r2SCAN meta-GGA gives Na2LaIrH8 in P-3m1 a r2SCAN gap without the coupling of 2.45 eV.
r2SCAN meta-GGA gives Sr2ZnO3 in C2/c a r2SCAN gap without the coupling of 3.14 eV.
r2SCAN meta-GGA gives Pb3MgBr8 in R-3m a r2SCAN gap without the coupling of 3.23 eV.
r2SCAN meta-GGA predicts that Ba4MgGe2N6 in Fddd has a r2SCAN gap without the coupling of 2.25 eV.
r2SCAN meta-GGA predicts that C22H22Ag2N8O6S2 in P-1 has a r2SCAN gap without the coupling of 2.88 eV.
r2SCAN meta-GGA predicts that half-Heusler magnesium silver antimonide has a r2SCAN gap without the coupling of 0.66 eV. In the lab, MgAgSb (I-4c2) shows a band gap of 0.16 eV (estimate from experiment).
r2SCAN meta-GGA predicts that Ba2HfSe4 in I4/mmm has a r2SCAN gap without the coupling of 0.82 eV.
r2SCAN meta-GGA gives C6H8CdN10O4 in C2/c a r2SCAN gap without the coupling of 4.61 eV.
r2SCAN meta-GGA predicts that ordered Sr2MgW0.2Mo0.8O6 in P-1 has a r2SCAN gap without the coupling of 2.61 eV.
r2SCAN meta-GGA predicts that CsPb2NpO6 in R3 has a r2SCAN gap without the coupling of 0.92 eV.
r2SCAN meta-GGA predicts that KYGeS3 in P2_1/m has a r2SCAN gap without the coupling of 1.37 eV.
r2SCAN meta-GGA gives beta-oxalic acid (C2H2O4) a r2SCAN gap without the coupling of 3.67 eV.
r2SCAN meta-GGA gives AgScTe2 in P-42_1m a r2SCAN gap without the coupling of 0.56 eV.
r2SCAN meta-GGA predicts that Ca3GaN3 in R3m has a r2SCAN gap without the coupling of 1.79 eV.
r2SCAN meta-GGA predicts that La2Zn2SbAsO2 in P4mm has a r2SCAN gap without the coupling of 0.46 eV.
r2SCAN meta-GGA predicts that Ba2PoI2 in P-3m1 has a r2SCAN gap without the coupling of 2.79 eV.
r2SCAN meta-GGA gives scandium thiophosphate in P-1 a r2SCAN gap without the coupling of 2.01 eV.
r2SCAN meta-GGA gives Li3Sr2TaN4 in Pnnm a r2SCAN gap without the coupling of 2.55 eV.
r2SCAN meta-GGA predicts that MgS2 in Pa-3 has a r2SCAN gap without the coupling of 2.81 eV.
r2SCAN meta-GGA gives Rb2CaCdBr6 in P2_1/c a r2SCAN gap without the coupling of 3.97 eV.
r2SCAN meta-GGA gives Mg2GeO4 in Fddd a r2SCAN gap without the coupling of 3.95 eV. As measured, Mg2GeO4 (spinel, Fd-3m) has an optical gap of 5.1 eV (film, spectroscopic ellipsometry).
r2SCAN meta-GGA predicts that C11H12O5 in Cc has a r2SCAN gap without the coupling of 3.85 eV.
r2SCAN meta-GGA gives AgScSnSe3 in Pnma a r2SCAN gap without the coupling of 1.01 eV.
r2SCAN meta-GGA gives C2H4AgN3S2 in P2_1/c a r2SCAN gap without the coupling of 2.93 eV.
r2SCAN meta-GGA predicts that Zn4Ta2O9 in Pbcn has a r2SCAN gap without the coupling of 3.82 eV.
r2SCAN meta-GGA predicts that RbSrIrH6 in F-43m has a r2SCAN gap without the coupling of 3.45 eV.
r2SCAN meta-GGA gives NaLi2I2Br in Cmc21 a r2SCAN gap without the coupling of 4.76 eV.
r2SCAN meta-GGA gives Rb2(PF6)Cl in C2/m a r2SCAN gap without the coupling of 5.63 eV.
r2SCAN meta-GGA gives AgIrBr4 in C2/m a r2SCAN gap without the coupling of 0.92 eV.
r2SCAN meta-GGA predicts that C5H11F4N2P in P-1 has a r2SCAN gap without the coupling of 4.00 eV.
r2SCAN meta-GGA gives La2CuInS5 in Cmc2_1 a r2SCAN gap without the coupling of 0.49 eV.
r2SCAN meta-GGA predicts that BaPdS2 in Cmcm has a r2SCAN gap without the coupling of 0.32 eV.